DFT results

| Compound | Symmetry | Case | Theory | Remark | Result | measured |
|---|---|---|---|---|---|---|
| K2NiCl5 | I4mm | - | DFT (r2SCAN) | - | magnetic moment 0.1 μB/atom | - |
| V6MnCo | Cmmm | ordered variant in Cmmm | hybrid DFT (HSE06) | - | calculated band gap 0.0 eV | - |
| Cu3Au-type HfPt3 | - | - | DFT-PBEsol | - | density of states within about 0.2 eV of the Fermi level 0.064 states/eV per atom; shear modulus (Hill average) 126.9 GPa; Young's modulus (Hill average) 327.8 GPa; elastic constant C11 398.8 GPa; elastic constant C12 194.1 GPa; elastic constant C44 146.5 GPa | - |
| Al2B2P3Sb | R3m | - | DFT-PBEsol | - | volume 18 Å³/atom | - |
| XeF3 | P21/c | - | PET-MAD-S 1.6+D3(BJ) (machine-learned potential) | - | formation energy -0.6 eV/atom | - |
| BiAgSeTe | R-3m | - | hybrid DFT (HSE06) | - | calculated band gap 1.0 eV | - |
| Tl2CuMnCl6 | C2/m | 120° spin-spiral state | DFT (r2SCAN) | doubtful | energy relative to the parallel start 96.12 meV per Mn atom | - |
| NaClF | I4/mmm | +1.6% (110) biaxial strain | DFT (r2SCAN) | - | hole mass (harmonic mean over directions) 1.706 m_e; energy relative to the unstrained cell 1.174 meV/atom; mean in-plane stress, positive in tension 0.863 GPa | - |
| Ba2CdReO6 | Fm-3m | - | DFT-PBEsol | - | bulk modulus 134 GPa | - |
| SnC2O4 | C2/c | -0.5% biaxial strain in the (001) plane | r2SCAN+rVV10 | - | lattice constant a 10.20 Å; lattice constant b 5.365 Å; lattice constant c 8.088 Å; density 3.748 g/cm³; mean distance to the nearest neighbour 1.398 Å; shortest distance from Sn to its first shell of neighbours 2.245 Å | SnC2O4 (C2/c): a = 10.35, b = 5.49, c = 8.21 Å (powder X-ray diffraction, on the paper's own axes) |
| C4H5IN2O | P-1 | -4.5% biaxial strain in the (010) plane | HSE06+D3 | - | volume 12 Å³/atom | unstrained C4H5IN2O (P-1): volume = 12.42 Å³/atom (296 K, diffraction) |
| Hf3Mn2Ag | P4/mmm | external pressure of 15 GPa | r2SCAN+rVV10 | - | density of states within about 0.2 eV of the Fermi level 0.567 states/eV per atom | - |
| Nb6FeBi2 | P-62m | - | MACE-MPA-0 (machine-learned potential) | without LO-TO splitting | highest zone-center phonon 195 cm-1 | - |
| CoAg | R-3m | -0.8% (0001) biaxial strain | hybrid DFT (HSE06) | doubtful: the run may have ended in a false, metastable or unconverged electronic or spin state | density of states within about 0.2 eV of the Fermi level 0.454 states/eV per atom; spin polarisation near the Fermi level -52.96 %; largest spin moment on one atom 2.201 μB | - |
| Cu4Ge2TeSSe4 | Cm | -3% (010) biaxial strain | HSE12 | - | calculated smallest direct gap 1.343 eV | - |
| VAgCd2 | P4/mmm | - | DFT (r2SCAN) | - | reflectance at 589 nm 65.85 %; refractive index at 589 nm 5.468; extinction coefficient at 589 nm 4.712; refractive index at 193 nm 0.918; extinction coefficient at 193 nm 1.967 | - |